At the LDA level, Sc2AlN3 (P-3m1) shows a theoretical direct gap E_g,dir of 1.732 eV.

According to RPBE, tetragonal Sn₂GeSi (P-4m2) (uniaxial [001] strain of +3%) has a ΔE vs. the undeformed cell of 5.068 meV/atom and a uniaxial tensile stress (negative in compression) of 1.892 GPa.

According to PET-OMat-S (machine-learned potential), CdTe has a cell volume per atom of 36 Å3/atom. In the lab, it shows a volume of 34.01 Å³/atom (diffraction).

At the PET-OMAD-S (machine-learned potential) level, Rh (Fm-3m) (at 10 GPa) shows a bulk modulus K of 357 GPa. Experiment gives Rh (fcc, Fm-3m) at ambient pressure a bulk modulus of 270.5 GPa.

According to PET-OMAD-S (machine-learned potential), tetragonal Mo₂Al₃ (I4/mmm) has an isotropic shear modulus μ (Hill approximation) of 58.63 GPa, a Hill-averaged Young's modulus of 154.9 GPa, an elastic stiffness coefficient c11 of 179.5 GPa, an elastic stiffness coefficient c12 of 149.4 GPa, an elastic stiffness coefficient c13 of 95.67 GPa and an elastic stiffness coefficient c33 of 256.7 GPa.

According to PBEsol, trigonal CV₂ (P-3m1) has a resistivity–mean free path product in the basal plane of 24.52 10⁻¹⁶ Ω m² and a c-axis resistivity–mean free path product of 21.87 10⁻¹⁶ Ω m².

At the HSE06@PBE level, tetragonal Na₂HgS₂ (I4/mmm) shows a theoretical band-gap energy of 2.5 eV.

At the PBEsol level, trigonal ZrSi₂N₃ (P-3m1) (remark: without LO-TO splitting) shows an ω_max(Γ) of 697 cm⁻¹.

At the PBEsol level, rutile-type RuO₂ shows a basal-plane ρ_e-ph at 300 K of 39.18 micro-ohm cm, a phonon-induced electrical resistivity in the c direction at 300 K of 40.54 micro-ohm cm, a λ of 0.929 and an electron mean free path (EMFP) at 300 K of 4.365 nm. In the lab, it shows a resistivity of 40 μΩ cm (298 K) and a resistivity of 36 μΩ cm (along c, 295 K, AC four-probe).

At the PBEsol level, tetragonal Hf₂NbCN₂ (I4mm) shows a bulk modulus K of 290 GPa.

At the PBEsol level, CoOs3Al4 (Im-3m) shows a cell volume per atom of 13 Å3/atom.

According to PET-OMAD-S (machine-learned potential), BeHgZnTe3 (P3m1) has an elastic stiffness coefficient c44 of 14.47 GPa, a Hill-averaged Poisson ratio of 0.333, a longitudinal wave speed c_L in a polycrystal of 3.308 km/s, a v_t (polycrystal) of 1.656 km/s and an elastic Debye temperature θ_D of 182.1 K.